Within rVV10, C₂As₂Te₃ (#62) is found to have a theoretical energy band gap of 0.16 eV.
Within hybrid DFT (HSE06), SrAu₂ (#191) (using the BaAu₂ cell parameters) is found to have a theoretical energy band gap of 0.00 eV.
Within hybrid DFT (HSE06), Hf₂PdNiSi₄ (#6) is found to have a theoretical energy band gap of 0.00 eV.
In₂GeF₄ (#139) was studied in GW (G₀W₀@PBEsol), where its theoretical energy band gap equals 1.81 eV.
Within mBJ, Mg₂Ta₂O₇ (#12) (uniaxial [100] strain of -1%) is found to have a theoretical energy band gap of 5.21 eV.
Within hybrid DFT (HSE06), Pt₇Ir (#225) is found to have a theoretical energy band gap of 0.00 eV.
Within LMBJ, KScS₂ (#194) is found to have a theoretical energy band gap of 2.83 eV.
YbFe₂Ge₂ (#139) (spins antiparallel between neighbouring (001) planes) was studied in hybrid DFT (HSE06), where its theoretical energy band gap equals 0.00 eV. When YbFe2Ge2 (I4/mmm) is measured, the band gap is 0 eV (a metal, no gap).
Within vdW-DF-cx, Sr2MgH6 (P-3m1) is found to have a theoretical energy band gap of 2.71 eV.
H4SnNCl3 (R3) (on the lattice of H4SnNBr3) was studied in TPSSh, where its theoretical energy band gap equals 4.02 eV.
Co₃NiAl₂ (#8) (biaxial ε_∥ = -1.6%, (100) plane) was studied in HSEsol, where its theoretical energy band gap equals 0.00 eV.
Sr₂CuF₆ (#64) was studied in GW (G₀W₀@r2SCAN), where its theoretical energy band gap equals 7.54 eV.